Calculated properties

At the HSE level, SrBi4Ti4O15 [Cmc21, #36] shows a volume of 13 Å³ per atom.
At the r2SCAN+U level, beta-BiFeO3 [Pnma] shows a volume of 12 Å³ per atom. Experimentally, BiFeO3 (R3c) has a volume of 12.48 Å³/atom (diffraction).
According to r²SCAN, HfTiN2 [R-3m, #166] has a volume of 11 Å³ per atom.
At the HSE level, BeAl2Te4 [I-4, #82] shows a volume of 29 Å³ per atom.
According to r²SCAN, Mg3ZnO4 [Cm] has a volume of 12 Å³ per atom.
At the r²SCAN level, Y2Fe3Al [R-3m, #166] shows a volume of 18 Å³ per atom.
According to r²SCAN, V2Cr2C3 [Cmcm, #63] has a volume of 9 Å³ per atom.
According to r2SCAN+rVV10, Mg2RhGe [P63/mmc, #194] has a volume of 17 Å³ per atom.
According to r2SCAN+rVV10, Sc2BiTe [P63/mmc, #194] has a volume of 26 Å³ per atom.
At the PBE0 level, PbZrO4 [P2/c] shows a volume of 13 Å³ per atom.
At the r²SCAN level, AgBi3O6 [P2/m, #10] shows a volume of 15 Å³ per atom.
At the r²SCAN level, Zr3ON [C2/m] shows a volume of 14 Å³ per atom.
According to r²SCAN, ZrNb2N2 [R-3m, #166] has a volume of 13 Å³ per atom.
At the r²SCAN level, Sc5GeTe5 [C2/m, #12] shows a volume of 27 Å³ per atom.
According to r2SCAN+rVV10, Cu2SnTe2Se [Imm2, #44] has a volume of 26 Å³ per atom.
According to r²SCAN, Sc3MgIn4 [I4/mmm] has a volume of 22 Å³ per atom.
According to r2SCAN+U, RaNiS2 [Cmcm] has a volume of 26 Å³ per atom.
At the rev-vdW-DF2 level, NbWSe4 [P-6m2, #187] shows a volume of 21 Å³ per atom.
At the r²SCAN level, Li3BiO4 [Pnma] shows a volume of 12 Å³ per atom.
According to r²SCAN, Ta5Nb3 [P4/mmm, #123] has a volume of 18 Å³ per atom.
According to r2SCAN+rVV10, Sr4LaTi5O15 [C2/m, #12] has a volume of 12 Å³ per atom.
At the r²SCAN level, Cu2MnS3 [Fdd2, #43] shows a volume of 18 Å³ per atom.
At the r²SCAN level, Th5GeSe4 [Immm, #71] shows a volume of 27 Å³ per atom.
At the r2SCAN+rVV10 level, BaB6 [Pm-3m, #221] shows a volume of 11 Å³ per atom. When BaB6 (Pm-3m) is measured, the volume is 11.11 Å³/atom (diffraction).